crystal & symmetry & case & theory & result & experimental value \\
\hline
La5 Ni2 & C2/c, monoclinic & (100)-oriented surface, spin-restricted & DFT (r2SCAN) & surface energy 0.82 J/m2 & - \\
Au3 Ni1 Pd1 & Cm, monoclinic & - & DFT-PBEsol & density 16.49 g/cm³; energy above competing phases 76 meV/atom; states at Fermi level 0.55 per eV per atom & - \\
B8 Ni1 & Imma, orthorhombic & - & DFT (r2SCAN) & density 3.60 g/cm³; energy above competing phases 50 meV/atom; cohesive energy 6.03 eV/atom; states at Fermi level 0.08 per eV per atom & - \\
Cu2 O4 Zn1 & Fd$\bar{3}$m, cubic & - & DFT (r2SCAN) & bulk modulus 185 GPa & - \\
Ag2 Cu1 Te4 V1 & P$\bar{4}$2m, tetragonal & - & hybrid DFT (HSE06) & theoretical least direct gap 1.23 eV; theoretical band gap with spin-orbit coupling 1.03 eV & - \\
Zn$_2$SiO$_4$-II & - & - & DFT-PBEsol & volume 11.3 Å³/atom & Zn2SiO4 (R-3): volume 12.46 Å³/atom (diffraction) \\
Ir4 O7 & Imma, orthorhombic & spin-restricted & DFT (r2SCAN) & density 12.22 g/cm³; cohesive energy 5.09 eV/atom; states at Fermi level 0.511 per eV per atom & - \\
CuPd2F6 & C2/m & - & DFT (r2SCAN) & energy of formation -1.44 eV/atom & - \\
Bi1 Se2 Tl1 & P6$_3$/mmc, hexagonal & - & r2SCAN+rVV10 & energy of formation -0.50 eV/atom & - \\
CuIr2O5 & P2/m & no spin & DFT (r2SCAN) & volume 11.0 Å³/atom & - \\
Cr2P2O7 & C2/m & - & r2SCAN+U & shear modulus 46 GPa; Young's modulus 118 GPa & - \\
Fe1 Mn9 & P4/mmm, tetragonal & - & DFT (r2SCAN) & bulk modulus 79 GPa & - \\